Calculated properties

TlBiSiTe4 (space group I222, #23) was studied in r²SCAN, where its total magnetic moment per atom equals 0.00 μB/atom.
Li3ZnGa2 (space group I41/amd, #141) was studied in r²SCAN, where its median-to-maximum ratio of the plasma frequencies along the three principal axes equals 1.
Au2Ga5Sb (space group P-3m1, #164) was studied in r²SCAN+rVV10, where its total magnetic moment per atom equals 0.00 μB/atom.
Ni3Pb2S2 (space group R-3m, #166) was studied in PBEsol, at 300 K with vibrations, where its V(300 K) from PBEsol including phonons equals 17.51 Å³/atom. Experiment gives it a volume of 17.51 Å³/atom (diffraction).
Within r²SCAN, CaYAgS3 (space group P-3m1) is found to have a volume of 23.6 Å³/atom.
Within r²SCAN, LiAuGa (space group P63/mmc) is found to have a total magnetic moment per atom of 0.00 μB/atom.
Within HSE, BiCdSe2I (space group C2/m, #12) is found to have a calculated VBM–CBM gap of 2.00 eV.
Li2SrMg2Si2 (space group R-3m, #166) was studied in r²SCAN, where its enthalpy of formation equals -0.37 eV per atom.
Y2CuAl (space group Fm-3m, #225) was studied in r²SCAN, where its width of the hyperbolic energy window equals 0.00 eV, its chroma equals 3, its CIE 1976 lightness (L*) equals 74, its a* equals 3, its b* color value (+ yellow, − blue) equals 1 and its minimum ħω_p over polarizations equals 3.07 eV.
sodium lanthanum titanate (space group R32, #155) was studied in r²SCAN, where its high-frequency dielectric constant equals 5.87, its minimum optical vibrational frequency equals -86 cm-1 and its wavenumber of the highest vibrational mode at the Brillouin zone center with TO–LO splitting equals 831 cm-1.
Cs2K2CdP2 (space group R-3m, #166) (element: K) was studied in r²SCAN+rVV10, harmonic, where its r2SCAN wavenumber of the lowest Γ-point optical phonon (negative when imaginary) equals 36 cm-1, its highest zone-centre mode frequency from r²SCAN, neglecting LO–TO splitting equals 347 cm-1, its lowest r2SCAN phonon frequency at zone-boundary points q = G/2 (negative if imaginary) equals 13 cm-1, its largest-magnitude imaginary frequency in the r2SCAN phonon spectrum (shown as negative, 0 if none) equals 0 cm-1, its highest frequency in the r²SCAN phonon dispersion equals 378 cm-1 and its ⟨ωph⟩ (r2SCAN) equals 107 cm-1.
Within GGA-PBE, ZrNbGaC (space group P-3m1, #164) is found to have an enthalpy of formation of -0.64 eV per atom.
HgBi (space group R-3m, #166) was studied in r²SCAN+rVV10, where its enthalpy of formation equals 0.19 eV per atom.
Within r²SCAN, Sr3InN (space group Pm-3m, #221) is found to have a volume of 29.5 Å³/atom.
Within HSE06, on the structure from r²SCAN, CsNb2O5(OH) (space group Cc) is found to have an electronic contribution to the relative permittivity at the HSE06 level of 3.92.
AgAl2AsSe2 (space group I-4m2, #119) (temperature: 300, carriers: holes, doping: 19) was studied in strained cells' stresses (r²SCAN+rVV10), where its longitudinal modulus used as AMSET input equals 96 GPa.
Within PBEsol with the coupling to phonons, Th2Al (space group I4/mcm, #140) is found to have an electronic heat capacity coefficient γel of 11.36 mJ/(mol K²).
Within r²SCAN+rVV10, thallium hexafluorogermanate (space group Fm-3m, #225) is found to have a density of 6.66 g/cm3, a decomposition energy ΔEd (compound minus competing phases) of 14 meV/atom and a cohesive energy of the solid of 4.04 eV per atom.
Within r²SCAN, ZnHfF6 (space group Fm-3m) is found to have a volume of 16.2 Å³/atom.
Within r²SCAN, BaNi2Ge2 (space group I4/mmm, #139) is found to have a volume of 20.3 Å³/atom.
Within r²SCAN, HgHfO3 (space group R-3c, #167) is found to have a shear modulus of elasticity of 77.3 GPa and a modulus of elasticity of 204 GPa.
Within r²SCAN, LaCd3 (space group Fm-3m) is found to have a lowest principal value of ρe-ph at room temperature from the r2SCAN functional of 20.87 micro-ohm cm, a resistivity ratio of the least conductive to the most conductive direction at the r2SCAN level of 1, an electrical resistivity due to phonon scattering at 77 K, calculated with Ziman's formula and the r2SCAN functional of 4.67 micro-ohm cm, a temperature coefficient of the phonon-limited resistivity at room temperature in r2SCAN of 0.34 % per K, an electron momentum relaxation time at room temperature (Drude model) of 9.1 fs and a Drude plasma frequency calculated with r2SCAN of 5.08 eV.
lithium metaborate (space group Pnma, #62) was studied in HSE, where its calculated VBM–CBM gap equals 7.04 eV. Experiment gives LiBO2 (P21/c) an optical gap of 7.56 eV (vacuum-UV transmission cutoff).
Ti6SbSe (space group Pm-3, #200) was studied in GGA-PBE, where its total magnetic moment per atom equals 0.00 μB/atom.